Simulation summary

When Hf5Cd4Al (space group P4/mmm, #123) is calculated with HSE06, the average volume per atom is 20.6 Å³ per atom. When W4Ru3Al (space group Pmmm) is calculated with PBEsol, the average volume per atom is 14.8 Å³ per atom. In the lab, CrB2 (P6/mmm) shows a volume of 7.82 Å³/atom (diffraction). We ran HSEsol on AlB2-type CrB2 (space group P6/mmm) (remark: doubtful) and found that its average volume per atom is 7.7 Å³ per atom. We ran PET-MAD-S 1.6 (machine-learned potential) on Ba2Cu2AsSbF2 (space group P4mm, #99) (-2.4% (001) biaxial strain) and found that its average volume per atom is 21.4 Å³ per atom. When HgZn4Te5 (space group R3m, #160) is calculated with Stillinger-Weber (force field), the average volume per atom is 29.4 Å³ per atom. When TaWRuNi5 (space group Amm2) is calculated with r2SCAN, the average volume per atom is 12.2 Å³ per atom. When LuGa2 (space group P6/mmm) is calculated with HSE06, the average volume per atom is 19.1 Å³ per atom. When Cs2YScS4 (space group P-3m1, #164) is calculated with SevenNet-l3i5 (machine-learned potential), the average volume per atom is 27.8 Å³ per atom. We ran SevenNet-l3i5 (machine-learned potential) on LaAuSeSO8 (space group P3m1, #156) and found that its average volume per atom is 16.7 Å³ per atom. When MnFeGe2 (space group P4/mmm, #123) (-0.75% (100) biaxial strain) is calculated with MACE-MPA-0 (machine-learned potential), the average volume per atom is 12.1 Å³ per atom. When Pt2Cu3Au3 (space group Pm, #6) (Pm ordering, 33% unlike pairs) is calculated with r2SCAN, the average volume per atom is 14.9 Å³ per atom. We ran PBEsol on Zr4PbC2Se (space group P-6m2, #187) and found that its average volume per atom is 17.1 Å³ per atom. We ran SevenNet-0 (machine-learned potential) on ZrNbCN (space group Pmma, #51) (+1% (001) biaxial strain) and found that its average volume per atom is 12.0 Å³ per atom. In experiments on BaNiO3 (P63mc), the volume is 13.20 Å³/atom (diffraction). We ran PBEsol on BaNiO3 (space group P63mc) and found that its average volume per atom is 12.9 Å³ per atom. When Cd3HgS3Se (space group P4/mmm, #123) is calculated with LDA, the average volume per atom is 19.8 Å³ per atom. When Ba2TlPCl2 (space group P-6m2, #187) is calculated with LDA, the average volume per atom is 31.8 Å³ per atom. We ran PET-OMat-S (machine-learned potential) on FeHf2Ga2 (space group P4/mbm) and found that its average volume per atom is 17.0 Å³ per atom. Experimentally, MoSi2 (I4/mmm) has a volume of 13.42 Å³/atom (diffraction). When hexagonal moly disilicide is calculated with PET-OMat-S+D3(BJ) (machine-learned potential), the average volume per atom is 13.1 Å³ per atom. When Fe6Co2PdNi (space group P4mm, #99) is calculated with HSE06, the average volume per atom is 12.4 Å³ per atom. We ran r2SCAN on ZnGa3 (space group Cmmm, #65) and found that its average volume per atom is 16.9 Å³ per atom. We ran PET-OMAD-S (machine-learned potential) on RePt5 (space group P-62m) and found that its average volume per atom is 14.8 Å³ per atom. We ran PBEsol on Nb3Mn2Pd (space group P4/mmm, #123) and found that its average volume per atom is 14.6 Å³ per atom. We ran PBEsol on TaTi3Si2 (space group Fmm2, #42) and found that its average volume per atom is 15.3 Å³ per atom. We ran PET-MAD-S 1.6 (machine-learned potential) on In2GaAs3 (space group C2/m, #12) (under 3 GPa) and found that its average volume per atom is 21.3 Å³ per atom.